formula  symmetry  case  theory  result  experiment
Co3Ga4Mn  Cm, #8  -  DFT-r2SCAN  average volume per atom 12.8 Å3/atom  -
Y8ThN6  R-3  -  DFT-r2SCAN  room-temperature resistivity 32.6 μΩ cm  -
epsilon-Ag2V4O11  C2/m  -  perturbation theory (r²SCAN)  electronic contribution to the dielectric constant as entered in AMSET 6.5  -
ZrNbSi  Pnma  (102) surface  DFT-r2SCAN  surface formation energy 2.39 J m-2  -
BaLi4Pd2  P42/mnm, #136  -  DFT-r2SCAN  crystallographic density Dx 4.45 g/cm^3; energy above the convex hull of competing phases 8 meV atom⁻¹; E_coh 2.68 eV/atom; DOS(EF) 0.34 per eV per atom  -
SSn2Te  Pm, #6  -  r²SCAN+rVV10  heat of formation -0.34 eV/atom  -
La12Ni6Pb(111) surface  Im-3, #204  NSP calculation  DFT-r2SCAN  WF 2.85 eV  -
Ba2BiO4  I4/mmm, #139  -  G0W0@r²SCAN  Fermi-level band narrowing in r2SCAN-based single-shot GW -9 %; occupied quasiparticle bandwidth from one-shot GW on r2SCAN 1.61 eV; G_0W_0(r²SCAN) QP spectral weight Z at the Fermi energy 0.619  -
Os12P7Sc2  P-6, #174  -  isotropic Eliashberg theory in r²SCAN  isotropic Eliashberg Tc (r2SCAN) 1.3 K  -
Al6Pd5  Immm, #71  -  DFT-r2SCAN  average volume per atom 14.9 Å3/atom  -
Ga3S(0001) surface  R-3m, #166  -  r²SCAN+rVV10  surface formation energy 0.52 J m-2  -
MgO3Si  P-1, #2  -  DFT-r2SCAN  average volume per atom 10.4 Å3/atom  MgO3Si (Pbca): volume = 10.42 Å³/atom (diffraction)
Ca6O8Sn  Fm-3m, #225  -  DFT-HSE06  calculated smallest direct band-gap energy Eg,dir 4.94 eV; calculated fundamental gap including spin–orbit effects 4.92 eV; crystallographic density Dx 3.75 g/cm^3; energy above the convex hull of competing phases 3 meV atom⁻¹  -
Ba3Ge2N2  P21/m  -  r²SCAN+rVV10  rigidity modulus 24 GPa; Young's modulus (Y) 62 GPa  -
defect chalcopyrite In2Te4Zn  -  -  Boltzmann equation in r²SCAN  average lattice thermal conductivity at 300 K from the Boltzmann transport equation with r2SCAN 3.63 W m-1 K-1; lattice thermal conductivity along the least conductive direction at 300 K (BTE, r2SCAN) 3.61 W m-1 K-1; ratio of largest to smallest principal lattice thermal conductivity at 300 K from the phonon Boltzmann equation at the r²SCAN level 1.01; mean fractional phonon linewidth at T = 300 K from r²SCAN Boltzmann transport calculations 1.00 %; coherence fraction κC/(κP + κC) at 300 K from r2SCAN BTE calculations 1.00 %  thermal conductivity = 2.1 W/(m K) (300 K)
α-cristobalite O2Si  -  -  DFT-r2SCAN  rigidity modulus 43 GPa; Young's modulus (Y) 65 GPa  shear modulus = 39.1 GPa (α-cristobalite, 298 K, Voigt-Reuss-Hill average), Young's modulus = 65.17 GPa (α-cristobalite, 298 K, isotropic aggregate average from single-crystal elastic constants)